- W2S5 [R-3m]: r2SCAN+rVV10 net moment 0.00 μB per atom
- Li4Ba4BeB29 [P4mm]: r²SCAN (remark: the magnetic order is undecided) net moment 0.02 μB per atom
- zeta-diiron nitride, double counting: following, bands: pbesol, kelvin: 600: PBEsol+DMFT at 600 K magnetic ions' share of the states at the poorer edge of the gap by DMFT, taken as 0 if there is no gap or a wide band sets it 0.00 %
- CoFe3Sc3SnO12 [P63mc]: r2SCAN+U bulk modulus 172 GPa
- SrTi3O4 [P-3m1]: r2SCAN+U density 4.16 g/cm³, energy above competing phases 296 meV/atom, states at Fermi level 0.23 per eV per atom
- Pd6FeTm [P4/mmm]: r²SCAN (remark: 4f moments left out) net moment 0.55 μB per atom
- Ni2CoV3Si3 [Pnma]: r²SCAN shear modulus 105 GPa, Young's modulus 263 GPa
- BiAu2AgO [P2_1/c]: r2SCAN+rVV10 calculated band gap 0.00 eV
- Mo3N2 [R-3m]: r²SCAN bulk modulus 339 GPa
- Bi2Sc2YTe(10-12) surface [P6_3/mmc]: r²SCAN work function 3.15 eV
- TeClF3 [P4_1]: r2SCAN+rVV10 volume 21.6 Å³ per atom
- K2Ru2O3(PO4)2 [R32]: HSE net moment 0.00 μB per atom
- FeCoHoCl7 [C2]: r2SCAN+U+rVV10 density 3.87 g/cm³, energy above competing phases 17 meV/atom
- In2Ge2Te(118) surface [I4_1/amd]: r2SCAN+rVV10 surface energy 0.64 J/m²
- NbTaSi2N6 [P2_1/c]: r²SCAN density 6.19 g/cm³, energy above competing phases 101 meV/atom, cohesive energy 6.37 eV/atom
- CaNF [P-3m1]: r²SCAN density 2.64 g/cm³, energy above competing phases 155 meV/atom, cohesive energy 4.87 eV/atom, states at Fermi level 0.59 per eV per atom
- Zr2OSe3 [P4/nmm]: r2SCAN+rVV10 calculated band gap 0.00 eV
- Sn5In3Na3 [P-43m]: r2SCAN+rVV10 energy of formation -0.19 eV per atom
- GaCuFe [Cmcm]: r²SCAN calculated band gap 0.00 eV
- Au2BaO2(100) surface [I4_1/amd]: r²SCAN surface energy 0.64 J/m²
- GaZn3N3 [P-6m2]: r²SCAN volume 11.6 Å³ per atom
- botallackite (dicopper chloride trihydroxide): r2SCAN+rVV10 largest atomic moment 0.69 μB, magnetisation 0.00 T, lead of parallel spins over the best other order -8 meV per magnetic atom
- BaNi2Cl6 [P-1]: r2SCAN+U volume 26.0 Å³ per atom
- wurtzite ZnO [P63mc]: r²SCAN volume 11.8 Å³ per atom [experimental value: volume 11.90 Å³/atom (293 K, diffraction)]
- BaSrHf2N4 [Pbca]: r²SCAN volume 18.5 Å³ per atom
- Al2Hf3N5 [R3m]: r²SCAN density 9.67 g/cm³, energy above competing phases 137 meV/atom, cohesive energy 6.69 eV/atom, states at Fermi level 0.20 per eV per atom
- Ga3CrV4 [P4/mmm]: r²SCAN shear modulus 67 GPa, Young's modulus 168 GPa
- CuNdO3 [Imma]: r2SCAN+U density 7.57 g/cm³, energy above competing phases 39 meV/atom
- Ca4C3 [P-1]: r²SCAN density 2.15 g/cm³, energy above competing phases 84 meV/atom, cohesive energy 4.57 eV/atom, states at Fermi level 0.37 per eV per atom
- Hg3AgLi5Sb4 [P-43m], start: HSE06: G0W0 from HSE06 with spin-orbit coupling margin of the class by G0W0 0.75 eV, inversion energy by G0W0 (negative if inverted) -0.75 eV, lasting inversion energy by G0W0 -0.75 eV
- D022 Pd3V(112) surface: r²SCAN work function 4.73 eV
- IrSrBa2O6(110) surface [C2/m]: r²SCAN surface energy 1.02 J/m²